Calculated properties

compound, space group, case, theory, remark, result, experiment
tungsten tin platinum sulfide (WSn₂PtS₈), "P2/m, #10", -, SCAN+rVV10, doubtful: it includes the strain energy of another functional's geometry, formation enthalpy -0.45 eV atom⁻¹, -
BaEr2MnO5, Immm, -, rigid-ion Morse (force field), -, G_Hill 63.06 GPa; aggregate Young's modulus Y (VRH) 161.1 GPa; ν_H 0.278; polycrystalline longitudinal sound velocity 5.106 km/s; isotropic aggregate V_S 2.833 km/s; Debye temperature from elastic constants 387.5 K, -
Co2Ir2CuRu2, Pm, on the lattice of Co2Ni2CuRu2, HSE12, -, average DOS within approximately ±0.4 eV of the Fermi level 0.418 states/eV per atom; DOS spin polarization near E_F 0.76 %; maximum local spin moment 2.322 μ_B, -
tantalum molybdenum carbide (Ta₃MoC₄), "I4/mmm, #139", -, HSE06, -, average DOS within approximately ±0.2 eV of the Fermi level 0.323 states/eV per atom, -
C₁₀H₈Cl₂CuI₂N₂, "P1̄, #2", -, r2SCAN+D3(BJ), -, lattice parameter a 4.038 Å; lattice constant b 8.367 Å; cell parameter along the c axis 10.06 Å; ρ 2.701 g/cm³; mean distance to the closest neighbouring atom 1.341 Å, "a = 4.01, b = 8.489, c = 10.14 Å (single crystal, 120 K, single-crystal X-ray diffraction, on the paper's own axes)"
iron bismuth oxide (FeBiO₄), "I4₁md, #109", -, TPSS, -, magnetic moment per atom 0.51 μ_B/atom, -
WMoAs₂Br₂, "P3m1, #156", biaxially strained by -2% in the (0001) plane, r2SCAN+D3(BJ), -, electron effective mass m* 0.44 m_e, -
cesium sodium cadmium fluoride (CsNa₂CdF₅), "Immm, #71", -, HSE06+BSE, -, binding energy of the first direct exciton 1.629 eV; energy of the lowest optically active exciton 5.286 eV; energy at which optical absorption first reaches 10 per micrometre 5.173 eV; optical reflectance for 589 nm light 4.301 %; n at 589 nm 1.523, -
Sc₂Nb₂Fe₂SiGe₃, "Cm, #8", biaxially strained by -1.5% in the (100) plane, r2SCAN+SOC, -, theoretical energy gap 0.00 eV, -
BaCu2S4, I41/a, -, r2SCAN, -, formation enthalpy -0.73 eV atom⁻¹, -
CeCo3B2, P6/mmm, "+3% biaxial strain in the (0001) plane, other dimensions held", PBEsol, -, average DOS within approximately ±0.2 eV of the Fermi level 0.677 states/eV per atom; E_strain 29.01 meV/atom; mean in-plane stress σ_∥ (positive = tensile) 13.47 GPa, -
ZrP2O6F2, P-3m1, -, r2SCAN+D3(BJ), -, G_Hill 30.38 GPa; aggregate Young's modulus Y (VRH) 72.96 GPa; elastic stiffness c11 177.8 GPa; elastic stiffness c12 58.97 GPa; elastic stiffness c13 20.38 GPa, -
titanium palladium nickel phosphide (Ti₃Pd₂Ni₂P₄), "Pm, #6", -, SCAN+rVV10, -, average DOS within approximately ±0.4 eV of the Fermi level 0.393 states/eV per atom, -
cobalt silicide (Co₃Si₂), "R3̄m, #166", lattice fixed to that of Co₃Ge₂, r2SCAN, -, theoretical energy gap 0.00 eV, -
MgAu2SiS4, I-42m, -, N12, -, formation enthalpy -0.40 eV atom⁻¹, -
Sc2PtCu2, I4/mmm, -, HSE06, -, average volume per atom 16.3 A^3/atom, -
cadmium zinc selenide (Cd₅Zn₂Se₇), "R3m, #160", -, PBEsol, -, formation enthalpy -0.57 eV atom⁻¹, -
Hf₅Se₉Te, "P3m1, #156", "+2% (0001) biaxial strain, out-of-plane dimension fixed", r2SCAN+D3(BJ), -, mean distance to the closest neighbouring atom 2.693 Å; shortest Hf nearest-neighbour distance 2.657 Å; maximum first-shell bond length around hafnium 2.879 Å, -
C₃H₁₂AlN, "R3m, #160", -, HSE06, doubtful, electron effective mass m* 1.71 m_e, -
MgNbCo4Ga2, P4/mmm, -, r2SCAN, -, average volume per atom 12.5 A^3/atom, -
Sr6SiGeO2, P4/mmm, -, r2SCAN, doubtful: so small a gap may close between the k-points, theoretical energy gap 0.08 eV, -
LuMgSn2, P4/nmm, -, optB88-vdW, -, theoretical energy gap 0.00 eV, -
aluminum tantalum oxide (AlTaO₄), "Cmc2₁, #36", -, r2SCAN, -, formation enthalpy -2.99 eV atom⁻¹, -
zirconium titanium silicide (ZrTiSi), "P6̄2m, #189", -, LDA, -, average DOS within approximately ±0.2 eV of the Fermi level 0.714 states/eV per atom, -